Computed values

HSE06@PBE gives Ga4TeSeS2 in P3m1 (+1.6% biaxial strain in the (0001) plane) a theoretical E_gap of 0.86 eV.

MACE-MPA-0 (machine-learned potential) predicts that Y2SnSiO7 in Cm has a cell volume per atom of 14.8 Å³/atom.

PBE gives the Sr-Co-Zn compound SrCo4Zn2 in I4/mcm a maximum local spin moment of 1.440 μB.

PBE gives CrNbO4 (chromium niobium oxide) in Cmmm (spin-unpolarized) a lattice parameter along the a axis of 6.620 Å, a unit-cell parameter b of 6.679 Å, a lattice parameter c of 2.918 Å, a mass density of 5.377 g cm⁻³ and a mean nearest-neighbour (NN) spacing of 1.959 Å.

PBE+U predicts that MgCoZn8O10 (magnesium cobalt zinc oxide) in P3m1 has a magnetic moment of 0.15 μB/atom.

In the lab, BiNbO4 (phase not stated) at ambient pressure shows a density of 7.297 g/cm³ (from XRD lattice parameters). PBEsol predicts that BiNbO4 (bismuth niobium oxide) in Cmmm (at 16 gigapascals) has a lattice parameter along the a axis of 6.995 Å, a unit-cell parameter b of 6.996 Å, a lattice parameter c of 3.153 Å, a mass density of 7.876 g cm⁻³, a mean nearest-neighbour (NN) spacing of 1.992 Å and a shortest O–neighbor distance in the first coordination shell of 1.895 Å.

Measurements on AgBr (Fm-3m) at ambient pressure find a melting point of 420 °C. r²SCAN predicts that rock-salt AgBr in Fm-3m (at 1.5 gigapascals) has a melting point of 612.9 K.

Measurements on WSSe (P3m1) find an optical gap of 1.9 eV (film, 1 layer, 0 K, photoluminescence). optB88-vdW gives WSSe in P-6m2 a theoretical E_gap of 0.82 eV.